Crystal, Symmetry, Case, Theory, Remark, Result, experiment
delafossite CoPdO2, -, -, DFT-r2SCAN, -, length of lattice vector a 2.829 Å; c 17.77 Å; ρ 7.981 g/cm³; mean nearest-neighbour distance 1.922 Å; minimum first-shell distance around Co 1.896 Å; distance from Co to its farthest first-shell neighbor 1.896 Å, "a = 2.83, c = 17.743 Å (delafossite)"
triclinic PtNi3La4O10, No. 2, (001)-plane biaxial strain: -3%, DFT-HSE06, -, cell volume per atom 12.8 Å3/atom, -
tetragonal MgSnPbSe3, No. 107, -, r²SCAN+SOC, doubtful: it includes the strain energy of another functional's geometry, formation enthalpy -0.76 eV atom⁻¹, -
monoclinic ScAlNa2Te4, No. 10, -, PET-OMat-S (machine-learned potential), -, lowest ω_opt(Γ) (< 0 if imaginary) 48.55 cm⁻¹, -
B2 TiPd, Pm-3m, at 2.5 GPa, DFT-r2SCAN, -, cell volume per atom 15.5 Å3/atom, TiPd (Pm-3m) at ambient pressure: volume = 16.08 Å³/atom (diffraction)
monoclinic Sn2ZnCdCs4, No. 12, -, PBEsol+D3(BJ), -, calculated E_gap 0.49 eV, -
rhombohedral CuCo4Ru2, No. 160, -, MACE-MPA-0 (machine-learned potential), -, "elastic constant C44 88.80 GPa; Poisson's ratio (Voigt–Reuss–Hill average) 0.287; speed of sound (longitudinal, polycrystalline) 5.978 km s⁻¹; polycrystalline transverse sound velocity 3.267 km s⁻¹; elastic Debye temperature θ_D 471.9 K", -
rhombohedral H4SnNBr3, No. 146, -, DFT-HSE06, -, formation enthalpy -0.70 eV atom⁻¹, -
rhombohedral ScSbSeTe2, No. 166, -, r²SCAN+D3(BJ), -, cell volume per atom 29.2 Å3/atom, -
monoclinic HgPbSSe, No. 10, -, DFT-r2SCAN, -, calculated E_gap 0.00 eV, -
tetragonal CaGe2, No. 136, -, DFT-r2SCAN, -, ρ 3.136 g/cm³; mean nearest-neighbour distance 2.442 Å; length of lattice vector a 5.665 Å; c 6.117 Å; average distance from the Ge site to its first coordination shell 2.213 Å, -
monoclinic Co6Rh3IrRu4, No. 6, -, DFT-PBEsol, -, magnetic moment 0.78 Bohr magnetons per atom, -